Computed values

Task: estimate the M06 result for neutral antisite Zn on the Cd sublattice (ZnCd) in CdZnSe<sub>2</sub> (#122) (32-site supercell).
Answer: calculated largest gap near E<sub>F</sub> 2.217 eV and calculated energy gap between occupied and unoccupied states 2.217 eV
In experiments on undoped CdZnSe2 (alloy, F-43m), the band gap is 2.1 eV (experimental value quoted from Adachi's 2009 compilation).

Q: What does DFT-HSE06 give for a neutral vacant O site (VO) (site 3 of 3) in K<sub>6</sub>Fe<sub>2</sub>O<sub>5</sub> (#8) (26-site supercell)?
A: The calculated largest gap near E<sub>F</sub> is 1.122 eV, the calculated energy gap between occupied and unoccupied states is 0.904 eV, the total spin magnetic moment of the cell is 0.000 μ_B and the highest spin magnetic moment among all atomic sites is 3.401 μ_B.

Q: What does DFT-HSE06 give for a N atom occupying an O lattice site (NO) (2-fold site) in NaBiHf<sub>2</sub>O<sub>6</sub> (#12) (1/18 substitution) (remark: doubtful)?
A: The calculated largest gap near E<sub>F</sub> is 2.068 eV.

Task: estimate the TPSS result for a neutral He interstitial defect (He<sub>i</sub>) in Ca<sub>4</sub>Sn<sub>3</sub>GeN<sub>8</sub> (#166) (32-site supercell).
Answer: calculated largest gap near E<sub>F</sub> 1.586 eV and calculated energy gap between occupied and unoccupied states 1.586 eV

Q: What does DFT-HSE06 give for an As atom occupying a Se lattice site (AsSe) in BeCu<sub>2</sub>SiSe<sub>4</sub> (#121) (25% As-doped)?
A: The calculated largest gap near E<sub>F</sub> is 0.787 eV and the calculated energy gap between occupied and unoccupied states is 0.000 eV.

Task: estimate the DFT (LDA) result for KNb<sub>3</sub>O<sub>8</sub> (#63).
Answer: calculated largest gap near E<sub>F</sub> 2.617 eV and calculated energy gap between occupied and unoccupied states 2.617 eV
Measurements on it find an optical gap of 3.06 eV (solid-state synthesis, photocatalyst powder).

Task: estimate the RS-DDH result for C substituting for O (site 4 of 4) in Al2SiO5 (Pnnm) (1 in 20) (remark: doubtful).
Answer: calculated largest gap near E<sub>F</sub> 4.369 eV
Experimentally, undoped Al2SiO5 (andalusite, Pnnm) has a band gap of 9.2 eV (300 K, normal-incidence specular reflectance).

Q: What does DD-r²SCANH give for neutral antisite Ta on the Ge sublattice (TaGe) (site 1 of 2) in ScGe<sub>2</sub>TaO<sub>8</sub> (#82) (24-site supercell)?
A: The calculated largest gap near E<sub>F</sub> is 3.740 eV, the calculated energy gap between occupied and unoccupied states is 1.917 eV, the total spin magnetic moment of the cell is 1 μ_B and the highest spin magnetic moment among all atomic sites is 0.526 μ_B.

Task: estimate the AM05 result for Mg15AuC24 (Cm).
Answer: calculated largest gap near E<sub>F</sub> 0.780 eV and calculated energy gap between occupied and unoccupied states 0.000 eV

Task: estimate the DFT-PBEsol result for a Sc atom occupying a Ta lattice site (ScTa) in Ba<sub>2</sub>LaTaO<sub>6</sub> (#12) (1/4 substitution).
Answer: calculated largest gap near E<sub>F</sub> 3.401 eV and calculated energy gap between occupied and unoccupied states 0.000 eV

Q: What does DD-r²SCANH give for Sc2Te3 (P-1)?
A: The calculated largest gap near E<sub>F</sub> is 1.012 eV and the calculated energy gap between occupied and unoccupied states is 1.012 eV.

Q: What does DFT-r2SCAN give for a Te atom occupying a Sb lattice site (TeSb) in Ca<sub>4</sub>Sb<sub>2</sub>S (#122) (1/8 substitution)?
A: The calculated largest gap near E<sub>F</sub> is 0.735 eV and the calculated energy gap between occupied and unoccupied states is 0.339 eV.